DFT results

We ran PBEsol on CdSbS2Br (C2/m) (-3% uniaxial strain along [100]) and found that its atomic volume is 23.6 Å³/atom. In experiments on unstrained CdSbS2Br (C2/m), the volume is 24.56 Å³/atom (293 K, diffraction). We ran PBEsol on a sheet of BiAsSe2Te and found that its average nearest-neighbor distance is 2.732 Å, its thickness d from the bottommost to the topmost atom is 7.045 Å, its unit-cell edge length a is 4.012 Å, its b is 7.026 Å and its ⟨d_NN⟩ (As site, 6-fold coordination) is 2.823 Å. We ran r2SCAN+rVV10 on Ni2AuAlSb2 (R3m) (-3.6% biaxial strain in the (0001) plane, other dimensions held) and found that its density of states within about 0.2 eV of the Fermi energy is 0.333 states/eV per atom. When InGa2Bi3 (P3m1) (+1.6% biaxial strain in the (0001) plane, other dimensions held) is calculated with PBEsol, the density of states within about 0.2 eV of the Fermi energy is 0.131 states/eV per atom, the energy difference ΔE with respect to the unstrained lattice is 4.578 meV per atom and the average in-plane stress (tensile positive) is 1.360 GPa. We ran HSE06@PBE on cristobalite-type BAsO4 (-1.5% biaxial strain in the (001) plane) and found that its calculated band-gap energy is 6.36 eV. When Al4Sb3As (P-43m) is calculated with PET-OMAD-S (machine-learned potential), the Hill-averaged shear modulus G_H is 30.57 GPa, the polycrystalline Young's modulus (Hill) is 77.27 GPa, the C11 is 82.45 GPa, the C12 is 40.58 GPa and the C44 is 39.40 GPa. When TiTaHfCo9 (P4mm) is calculated with SevenNet-0 (machine-learned potential), the B_0 is 179 GPa. We ran AM05 on ZrLi (Pm-3m) and found that its density of states within about 0.2 eV of the Fermi energy is 1.016 states/eV per atom and its average band velocity magnitude at E_F is 3.289 10⁵ m/s. When perovskite KCoF3 is calculated with PBE, the crystal density is 3.737 g/cc, the average nearest-neighbor distance is 2.219 Å, the unit-cell edge length a is 4.099 Å and the ⟨d_NN⟩ (Co site, 6-fold coordination) is 2.050 Å. As measured, KCoF3 (Pm-3m) has a density of 3.821 g/cm³ (cubic perovskite, 298 K, X-ray density) and a = 4.08 Å (E2_1 (perovskite type)). When TiVO4 (I-4m2) (-0.5% uniaxial strain along [001]) is calculated with CHGNet 0.3.0 (machine-learned potential), the atomic volume is 11.6 Å³/atom. We ran PBE on MnTe (P6_3/mmc) (-1.5% biaxial strain in the (0001) plane, other dimensions held) and found that its highest spin magnetic moment among all atomic sites is 4.462 μB, its energy difference ΔE with respect to the unstrained lattice is 4.292 meV per atom and its average in-plane stress (tensile positive) is -1.851 GPa. When MnTe (P63/mmc) is measured, the ordered moment is 4.62 μB (for Mn, at 2 K, by neutron diffraction, on a single crystal). When BaCaTi2O6 (Fm-3m) (-0.75% biaxial strain in the (111) plane) is calculated with vdW-DF-cx, the calculated band-gap energy is 1.81 eV.